Simulation summary

According to PBEsol, the (110) facet of D03 Fe3Ga (Fm-3m, cubic) (8.0 Å thick film) has a magnetization M of 1.7 Bohr magnetons per atom.
Measurements on FePt (P4/mmm) find a net moment of 1.7 μB/atom. At the PBE level, fct FePt shows a magnetization M of 1.6 Bohr magnetons per atom.
According to PBE, Co3Ir (Imm2, orthorhombic) has a magnetization M of 1.3 Bohr magnetons per atom.
According to r2SCAN, CuSiO3 (Cm, monoclinic) has a magnetization M of 0.2 Bohr magnetons per atom.
According to PBE, the (111) facet of vacancy-ordered double perovskite Cs2MoCl6 (6.1 Å thick film) has a magnetization M of 0.2 Bohr magnetons per atom.
At the PBE level, the (100) facet of orthorhombic GdScO3 (5.8 Å thick film) shows a magnetization M of 1.4 Bohr magnetons per atom.
According to PBEsol, the (010) facet of Fe3CoPdNi (Amm2, orthorhombic) (5.6 Å thick film) has a magnetization M of 1.9 Bohr magnetons per atom.
At the r2SCAN+rVV10 level, MnCl3 (P3_212, trigonal) (remark: not the ground state) shows a magnetization M of 1.0 Bohr magnetons per atom.
According to LDA (VWN), NdOI (P4/nmm, tetragonal) has a magnetization M of 1.0 Bohr magnetons per atom.
At the WC level, a (110) film of NiAl (approximately 12 Å thick, with Fe on the outermost Al sites) shows a magnetization M of 0.6 Bohr magnetons per atom.
According to optB88-vdW, the (110) facet of Al2MnCu (P4/mmm, tetragonal) (4.0 Å thick film) has a magnetization M of 0.8 Bohr magnetons per atom.
According to PBE, a (100) film of YMnAl (thickness: approx. 10 Å, indexing: ordered cell, substitution: Pb for outermost Al) has a magnetization M of 0.9 Bohr magnetons per atom.